DFT results

crystal; symmetry; system; method; remark; result; measured
CoAgCu3; R3m; -2% biaxial strain in the (0001) plane; DFT-PBEsol; -; magnetic moment per atom 0.29 Bohr magnetons per atom; -
NbIrCo2; Amm2; +1% uniaxial strain along [010]; DFT (r2SCAN); -; theoretical electronic band gap 0.00 eV; -
V5Ga4; #139; (001) plane strained biaxially by +2.25%; MACE-MPA-0 (machine-learned potential); -; "E(ε) − E(0) 4.704 meV atom⁻¹; direction-averaged in-plane stress σip (positive for tension) 2.335 GPa"; -
Y3Ni4As4; #71; -; r2SCAN+rVV10; -; theoretical electronic band gap 0.00 eV; -
W2Fe3As; #194; -; DFT (LDA); -; magnetic moment per atom 0.48 Bohr magnetons per atom; -
Mg2NiCu; #225; -; HSE12s; -; "C44 57.67 GPa; Poisson's ratio (Voigt–Reuss–Hill average) 0.301"; -
Ge2H4O2SSe; #7; at 2 gigapascals; r2SCAN+D3(BJ)-ATM; -; average volume per atom 13.2 A^3/atom; -
HfNbSe3Te; #6; -; r2SCAN+rVV10; -; formation enthalpy -1.08 eV atom⁻¹; -
Pb3Cd2S5; #139; (100) plane strained biaxially by -0.75%; hybrid DFT (HSE06); -; conduction-band effective mass 0.23 m_e; -
NbIrSi; #189; in the unit cell of MoIrSi; WC; -; average DOS within approximately ±0.2 eV of the Fermi level 0.949 states/eV per atom; -
alpha-PbO2-type SnO2; #60; -1.2% [001] uniaxial strain; vdW-DF-C09; -; theoretical electronic band gap 1.22 eV; SnO2 (Pbcn): band gap = 3.74 eV (film, optical transmission)
Li7Mg5Ni4Ag2; #8; (001) plane strained biaxially by +1%; DFT (r2SCAN); -; average volume per atom 15.3 A^3/atom; -
Sn2CrTe2F2; #115; (001) plane strained biaxially by +3%; DFT (r2SCAN); not the ground state; strain along the (001) plane normal -3.440 %; -
NiLi8; I4/mmm; -; BEEF-vdW; -; theoretical electronic band gap 0.00 eV; -
Bi-I; -; -; r2SCAN+rVV10; -; theoretical electronic band gap 0.00 eV; smallest direct gap = 0.01 eV (semimetal, gap at L point, approximate)
C8H9N3O2Se2; #2; -; r2SCAN+D3(BJ); -; "density 2.195 g/cm^3; average nearest-neighbor distance ⟨dNN⟩ 1.249 Å; cell parameter a 7.389 Å; length of lattice vector b 8.334 Å; lattice constant c 8.478 Å; Se-site bond distance averaged over the first neighbor shell 1.796 Å"; -
PtAg6; #139; -; DFT (r2SCAN); -; average DOS within approximately ±0.2 eV of the Fermi level 0.283 states/eV per atom; -
InTe2; #63; -; HSE06+D3(BJ); -; formation enthalpy -0.26 eV atom⁻¹; -
TiMn2Te6; C2/m; -; TM; -; magnetic moment per atom 0.57 Bohr magnetons per atom; -
MgSn3S4; #166; -; DFT-PBEsol; -; average volume per atom 22.3 A^3/atom; -
TcPt3O6; #65; (010) plane strained biaxially by +1.5%; DFT (r2SCAN); -; "average DOS within approximately ±0.2 eV of the Fermi level 0.297 states/eV per atom; E(ε) − E(0) 6.219 meV atom⁻¹; direction-averaged in-plane stress σip (positive for tension) 5.936 GPa"; -
rhombohedral perovskite LaCoO3; -; (0001) plane strained biaxially by +0.5%; DFT (r2SCAN); -; theoretical smallest valence-to-conduction band gap at the same k-point 0.584 eV; unstrained LaCoO3 (R-3c): band gap = 0.3 eV
Ta2Mo2S7Te; #156; -0.5% [1-100] uniaxial strain; HSE06+D3(BJ); -; theoretical electronic band gap 0.00 eV; -
6H-SiC; -; [1-100], [11-20] shear strain component = +0.75%; B3PW91; -; "theoretical smallest valence-to-conduction band gap at the same k-point 4.592 eV; median optical excitation energy 9.136 eV"; unstrained SiC (cubic, F-43m): smallest direct gap = 6.0 eV (300 K)